DFT results

## trigonal ThSn₂O₆ [P3̄1m]
GGA-PBEsol results
average electron effective mass: 0.45 mₑ

## Zn4Te3S [Cm], +3% uniaxial strain along [010]
Stillinger-Weber (force field) results
average volume per atom: 26.4 A^3/atom

## wurtzite BN, +1.5% equibiaxial strain in (0001), other strain components zero
GGA-PBE results
frequency of the lowest Γ-point optical mode (negative values denote imaginary frequencies): 469.9 cm^-1

## monoclinic CoRu₃GeSi₃ [Pm]
GGA-PBEsol results
average volume per atom: 13.2 A^3/atom

## tetragonal WNi₂ [I4/mmm]
PET-OMat-S (machine-learned potential) results
average volume per atom: 12.5 A^3/atom

## trigonal ordered Ga₀.₅Al₀.₅As [P3m1], +4.5% equibiaxial strain in (0001), other strain components zero
HSE06@PBE results
computed bandgap: 0.86 eV

## zinc-blende InSb [F-43m]
PET-OMat-S (machine-learned potential) results
B_0: 37 GPa
measured: bulk modulus = 47.4 GPa (zincblende)

## fcc Ni
GGA-PBEsol results
average volume per atom: 10.4 A^3/atom
measured: volume = 10.94 Å³/atom (diffraction)

## hexagonal MoP [P6̄m2], -3% equibiaxial strain in (101̄0), other strain components zero
GGA-PBEsol results
density of states within about 0.2 eV of the Fermi energy: 0.384 states/eV per atom
average v_F: 6.311 10⁵ m/s

## trigonal H₂CdO₂ [P3̄m1], under biaxial strain of +1% in the (0001) plane
WC results
computed bandgap: 1.52 eV
measured: H2CdO2 (P-3m1): band gap = 4.45 eV (nanostructure, 40 nm, optical absorption)

## monoclinic NaHHf₂O₅ [Cm]
GGA-PBE results
average electron effective mass: 0.60 mₑ

## tetragonal Pb₂HfSnO₆ [I4mm]
LDA results
remark: doubtful: it includes the strain energy of another functional's geometry
ΔH_f: -2.34 eV per atom

## trigonal ordered InP₀.₂₅As₀.₂₅Sb₀.₅ [P3m1], under biaxial strain of -0.75% in the (0001) plane
GGA-PBE results
computed bandgap: 0.00 eV

## orthorhombic ordered Sn₀.₂₅Ge₀.₂₅Si₀.₅O₂ [Pmmm]
AM05 results
computed minimum direct band gap: 2.268 eV

## rhombohedral V₅CN₄ [R3̄m], under biaxial strain of -2% in the (112̄0) plane
GGA-PBEsol results
computed bandgap: 0.00 eV

## trigonal HgTiCO [P3m1]
GGA-PBEsol results
average volume per atom: 14.8 A^3/atom

## gamma′-Fe4C [Pm-3m]
GGA-PBE results
volumetric mass density: 7.353 g/cm3
mean NN distance: 2.036 Å
lattice parameter a: 3.760 Å
mean first-shell distance ⟨R⟩ for the Fe site: 2.399 Å

## Ho5CoPb3 [P63/mcm]
GGA-PBE results
average volume per atom: 26.7 A^3/atom

## monoclinic Ge₂BiSbTe₅ [Cm], under biaxial strain of +1.6% in the (001) plane
GGA-PBEsol results
lattice parameter a: 13.66 Å
b-axis length: 6.138 Å
c-axis length: 9.567 Å
volumetric mass density: 6.587 g/cm3
mean NN distance: 2.855 Å
shortest Te–X distance (X in the first shell): 2.731 Å

## trigonal CdZn₂S₃ [P3m1]
GGA-PBE results
computed bandgap: 1.50 eV

## cubic C [Fd3̄m], under biaxial strain of -0.5% in the (001) plane
r²SCAN results
hole eff. mass (directional harmonic avg.): 0.322 mₑ
ΔE vs. the undeformed cell: 1.070 meV atom⁻¹
mean biaxial stress (tension positive): -6.144 GPa
measured: C (diamond, Fd-3m): hole mass = 1.1 m_e (single crystal, effective mass from Hall data, natural p-type, Hall measurements)

## tetragonal ZrO₂ [P4₂/nmc], shear strain of +3% between the [001] and [100] directions
GGA-PBE results
remark: without LO-TO splitting
highest-frequency Γ mode without LO–TO splitting: 624 cm^-1
measured: unstrained ZrO2 (tetragonal, P42/nmc): highest zone-centre phonon = 648 cm⁻¹ (powder, Raman spectroscopy)

## hexagonal ordered GaTe₀.₅Se₀.₅ [P6̄m2], +1.6% [11̄00] uniaxial strain
SevenNet-0+D3(BJ) (machine-learned potential) results
average volume per atom: 27.3 A^3/atom

## Al2B2N3As [Pmm2], at 2 GPa
rev-vdW-DF2 results
average electron effective mass: 0.31 mₑ